Calculated properties

[HISS] Fe4CoNi15 in P4/mmm: density of states within about 0.4 eV of the Fermi level = 0.162 states/eV per atom, spin polarisation near the Fermi level = 10.47 %, largest spin moment on one atom = 3.594 μB
[PBEsol] Cd2Zn2SSe3 in P3m1: elastic Debye temperature = 224.6 K
[r2SCAN] Hf3SnO8 in No. 166, under 15 GPa pressure: lattice constant a = 3.489 Å, lattice constant c = 34.75 Å, density = 10.64 g/cm³, mean distance to the nearest neighbour = 2.142 Å, mean distance from the Sn site to its 8 nearest neighbours = 2.155 Å
[r2SCAN] Fe2NiPt in No. 123: formation energy = -0.2 eV per atom
[optB88-vdW] CdP2 in Pna21, +2% biaxial strain in the (100) plane: calculated band gap = 1.4 eV [lab value: unstrained CdP2 (phase not stated): band gap 2.02 eV]
[PBEsol] Ga4Al2PSb5 in No. 156: shear modulus (Hill average) = 31.21 GPa, Young's modulus (Hill average) = 79.00 GPa, elastic constant C11 = 101.7 GPa, elastic constant C12 = 38.71 GPa, elastic constant C13 = 26.25 GPa, elastic constant C33 = 120.3 GPa
[r²SCAN+D3(BJ)] CCl2F3I in Cmce, -1.2% uniaxial strain along [001]: lattice constant a = 6.918 Å, lattice constant b = 8.037 Å, lattice constant c = 21.08 Å, density = 3.024 g/cm³, mean distance to the nearest neighbour = 1.783 Å, shortest distance from F to its first shell of neighbours = 1.310 Å
[r2SCAN] Mg2IrO4 in No. 10: density of states within about 0.2 eV of the Fermi level = 0.336 states/eV per atom, spin polarisation near the Fermi level = -83.59 %, shear modulus (Hill average) = 73.11 GPa, Young's modulus (Hill average) = 187.8 GPa, largest spin moment on one atom = 0.459 μB, Poisson's ratio (Hill average) = 0.284
[HSE06+D3] CH4 in No. 217, under 1 GPa pressure (remark: doubtful): hole mass (harmonic mean over directions) = 1.622 m_e
[PBEsol] Pt3AgNi4 in No. 10: volume = 13 Å³ per atom
[r2SCAN] Cd4SnSiO8 in No. 10: mean electron effective mass = 0.20 electron masses
[HSEsol] Mo5Ge3 in No. 140, -1.5% strain applied along the [110] axis: density of states within about 0.4 eV of the Fermi level = 0.500 states/eV per atom
[r2SCAN] La6Al2O in No. 225: calculated band gap = 0.0 eV
[r2SCAN] Pu4SeS3 in No. 221: density of states within about 0.2 eV of the Fermi level = 3.087 states/eV per atom, spin polarisation near the Fermi level = 91.53 %, largest spin moment on one atom = 5.536 μB
[r2SCAN] BaSr3Pb4Bi4S2 in Amm2: formation energy = -0.7 eV per atom
[r2SCAN] Y2HfTaZn12 in P-6m2: density = 8.338 g/cm³, mean distance to the nearest neighbour = 2.716 Å, lattice constant a = 5.916 Å, lattice constant c = 8.686 Å, mean distance from the Ta site to its 12 nearest neighbours = 2.870 Å
[EAM (force field)] PtCo2Ni9 in No. 123, under 4 GPa pressure: elastic constant C44 = 123.2 GPa, Poisson's ratio (Hill average) = 0.327, longitudinal speed of sound in a polycrystal = 5.426 km/s, transverse speed of sound in a polycrystal = 2.751 km/s, elastic Debye temperature = 414.2 K
[HSE06] delafossite CuAlO2 in No. 166, [0001] axis strained by +2%, remaining dimensions unchanged (remark: doubtful: two programs disagree under PBEsol): hole mass (harmonic mean over directions) = 2.796 m_e [lab value: unstrained CuAlO2 (delafossite 3R, R-3m): hole mass 0.6 m_e (single crystal, in the basal plane, 300 K, ARPES)]
[r2SCAN] Pt2Al in No. 51, +3% biaxial (001) strain at constant perpendicular cell length: calculated band gap = 0.0 eV
[MACE-MPA-0 (machine-learned potential)] V2Fe3Pt3 in No. 47: shear modulus (Hill average) = 106.0 GPa, Young's modulus (Hill average) = 271.4 GPa, Poisson's ratio (Hill average) = 0.280, longitudinal speed of sound in a polycrystal = 5.128 km/s, transverse speed of sound in a polycrystal = 2.835 km/s, elastic Debye temperature = 395.4 K
[PBEsol] Ba3RhC3N3 in P63/m: calculated band gap = 0.5 eV
[SevenNet-0 (machine-learned potential)] RbPbBi in No. 186, at the lattice parameters of RbSnBi: shear modulus (Hill average) = 5.22 GPa, Young's modulus (Hill average) = 13.88 GPa, elastic constant C11 = 20.65 GPa, elastic constant C12 = 12.00 GPa, elastic constant C13 = 9.76 GPa, elastic constant C33 = 18.53 GPa
[SevenNet-0 (machine-learned potential)] NbMoNi2Co4 in No. 65 (remark: without LO-TO splitting): highest zone-center phonon frequency = 249 cm⁻¹
[HSE06] Mg2SnS4 in No. 121, biaxial ε∥ = +3.6%, (100) plane: lattice constant c = 10.89 Å, density = 2.680 g/cm³, mean distance to the nearest neighbour = 2.420 Å, shortest distance from S to its first shell of neighbours = 2.400 Å, longest distance from S to its first shell of neighbours = 2.472 Å, strain normal to the (100) plane = -4.607 % [lab value: unstrained Mg2SnS4 (orthorhombic, Pnma): density 3.237 g/cm³ (single crystal, calculated from X-ray cell)]
[LDA] Ca2Ni3As in R-3m (remark: doubtful: it includes the strain energy of another functional's geometry): formation energy = -0.4 eV per atom
[WC] Ti2V2C3 in No. 160: density of states within about 0.2 eV of the Fermi level = 0.503 states/eV per atom
[r2SCAN] ZrSnS2Se2 in No. 8, biaxial ε∥ = +3%, (010) plane: volume = 27 Å³ per atom
[r2SCAN] Ti6C3S2 in C2/m, -1% biaxial strain in the (100) plane: density of states within about 0.4 eV of the Fermi level = 0.486 states/eV per atom, energy relative to the unstrained cell = 2.499 meV/atom, mean in-plane stress, positive in tension = -3.062 GPa
[MACE-MPA-0 (machine-learned potential)] GdTlSe2 in No. 166: volume = 30 Å³ per atom
[DD-r²SCANH] ZnAl2Se4 in No. 166, +3% biaxial (0001) strain at constant perpendicular cell length: calculated band gap = 2.2 eV [lab value: unstrained ZnAl2Se4 (I-4): band gap 3.52 eV (13 K, optical energy gap)]
[PET-OMat-S (machine-learned potential)] CrOCl, sheet, -0.5% uniaxial strain in its plane, at right angles to a shortest lattice vector: energy relative to the unstrained cell = 0.257 meV/atom, uniaxial stress, positive in tension = -0.799 N/m
[r2SCAN] HgSnBi2 in No. 225, under 1.5 GPa pressure: lattice constant a = 7.654 Å, density = 10.92 g/cm³, mean distance to the nearest neighbour = 3.314 Å, shortest distance from Sn to its first shell of neighbours = 3.314 Å, longest distance from Sn to its first shell of neighbours = 3.314 Å, change in volume = -2.710 %